TeSe<sub>2</sub> in C2; QSGW with the vertex; bandgap E<sub>g</sub> (QSGW + vertex): 1.24 eV; smallest direct gap in vertex-corrected quasiparticle self-consistent GW: 1.31 eV
β-Ga2O3 in C2/m; QSGW with the vertex; bandgap E<sub>g</sub> (QSGW + vertex): 5.75 eV; smallest direct gap in vertex-corrected quasiparticle self-consistent GW: 5.77 eV; vs experiment: band gap = 4.8 eV, smallest direct gap = 4.9 eV (β, ARPES)
Cu<sub>2</sub>ZnGeTeSe<sub>3</sub> in Cm; QSGW with the vertex; bandgap E<sub>g</sub> (QSGW + vertex): 0.77 eV; smallest direct gap in vertex-corrected quasiparticle self-consistent GW: 0.77 eV
YVO4 in I41/amd; QSGW with the vertex; bandgap E<sub>g</sub> (QSGW + vertex): 5.65 eV; smallest direct gap in vertex-corrected quasiparticle self-consistent GW: 5.65 eV; vs experiment: band gap = 3.8 eV (zircon, single crystal, optical absorption and reflectance), optical gap = 4.0 eV (absorption edge, approximate)
wurtsalt ZnZrN2 in P3m1; QSGW with the vertex; bandgap E<sub>g</sub> (QSGW + vertex): 3.46 eV; smallest direct gap in vertex-corrected quasiparticle self-consistent GW: 4.16 eV
orthorhombic Sr<sub>2</sub>Si in Pnma; QSGW with the vertex; bandgap E<sub>g</sub> (QSGW + vertex): 0.89 eV; smallest direct gap in vertex-corrected quasiparticle self-consistent GW: 0.89 eV
CdInSbTe in R3m; QSGW with the vertex; bandgap E<sub>g</sub> (QSGW + vertex): 1.01 eV; smallest direct gap in vertex-corrected quasiparticle self-consistent GW: 1.01 eV
AgZn<sub>2</sub>AlSe<sub>4</sub> in I-42m; QSGW with the vertex; bandgap E<sub>g</sub> (QSGW + vertex): 2.83 eV; smallest direct gap in vertex-corrected quasiparticle self-consistent GW: 2.83 eV
AgMgGaSe3 in Cm; QSGW with the vertex; bandgap E<sub>g</sub> (QSGW + vertex): 1.85 eV; smallest direct gap in vertex-corrected quasiparticle self-consistent GW: 1.91 eV
Ca<sub>3</sub>AsP<sub>2</sub> in P-62m; QSGW with the vertex; bandgap E<sub>g</sub> (QSGW + vertex): 1.42 eV; smallest direct gap in vertex-corrected quasiparticle self-consistent GW: 2.12 eV
LiCaBi in Pnma; QSGW with the vertex; bandgap E<sub>g</sub> (QSGW + vertex): 1.43 eV; smallest direct gap in vertex-corrected quasiparticle self-consistent GW: 1.46 eV
GaGe<sub>2</sub>As in I-42d; QSGW with the vertex; bandgap E<sub>g</sub> (QSGW + vertex): 0.67 eV; smallest direct gap in vertex-corrected quasiparticle self-consistent GW: 0.67 eV
CuSc<sub>5</sub>S<sub>8</sub> in F-43m; QSGW with the vertex; bandgap E<sub>g</sub> (QSGW + vertex): 2.22 eV; smallest direct gap in vertex-corrected quasiparticle self-consistent GW: 2.22 eV
RuPSe in P2<sub>1</sub>/c; QSGW with the vertex; bandgap E<sub>g</sub> (QSGW + vertex): 0.54 eV; smallest direct gap in vertex-corrected quasiparticle self-consistent GW: 1.20 eV
Mg2HgZnS4 in I-42m; QSGW with the vertex; bandgap E<sub>g</sub> (QSGW + vertex): 3.49 eV; smallest direct gap in vertex-corrected quasiparticle self-consistent GW: 3.49 eV
MgZn<sub>4</sub>S<sub>5</sub> in I-4; QSGW with the vertex; bandgap E<sub>g</sub> (QSGW + vertex): 4.28 eV; smallest direct gap in vertex-corrected quasiparticle self-consistent GW: 4.28 eV
Y<sub>3</sub>Si<sub>6</sub>N<sub>11</sub> in P4bm; QSGW with the vertex; bandgap E<sub>g</sub> (QSGW + vertex): 5.50 eV; smallest direct gap in vertex-corrected quasiparticle self-consistent GW: 5.62 eV
TaTe4I in P-1; QSGW with the vertex; bandgap E<sub>g</sub> (QSGW + vertex): 0.73 eV; smallest direct gap in vertex-corrected quasiparticle self-consistent GW: 0.76 eV
Y<sub>4</sub>SeS<sub>5</sub> in C2/m; QSGW with the vertex; bandgap E<sub>g</sub> (QSGW + vertex): 2.12 eV; smallest direct gap in vertex-corrected quasiparticle self-consistent GW: 2.12 eV
Ruddlesden-Popper Ba<sub>2</sub>SnO<sub>4</sub>; QSGW with the vertex; bandgap E<sub>g</sub> (QSGW + vertex): 5.60 eV; smallest direct gap in vertex-corrected quasiparticle self-consistent GW: 5.97 eV
GaAl<sub>4</sub>Sb<sub>5</sub> in Imm2; QSGW with the vertex; bandgap E<sub>g</sub> (QSGW + vertex): 1.83 eV; smallest direct gap in vertex-corrected quasiparticle self-consistent GW: 2.03 eV; vs experiment: Al0.8Ga0.2Sb (alloy, F-43m): band gap = 1.49 eV (300 K, cast ingot, p-type 8.6e17 to 2.8e18 cm-3, optical)
SbSiTe3 in R-3; QSGW with the vertex; bandgap E<sub>g</sub> (QSGW + vertex): 1.20 eV; smallest direct gap in vertex-corrected quasiparticle self-consistent GW: 1.37 eV; vs experiment: band gap = 0.6 eV (powder, optical absorption edge)
HfOS in P2<sub>1</sub>3; QSGW with the vertex; bandgap E<sub>g</sub> (QSGW + vertex): 4.56 eV; smallest direct gap in vertex-corrected quasiparticle self-consistent GW: 5.29 eV
zinc-blende GaP in F-43m; QSGW with the vertex; bandgap E<sub>g</sub> (QSGW + vertex): 2.46 eV; smallest direct gap in vertex-corrected quasiparticle self-consistent GW: 2.89 eV; vs experiment: band gap = 2.25 eV (p-type), smallest direct gap = 2.78 eV (298 K, at zone centre)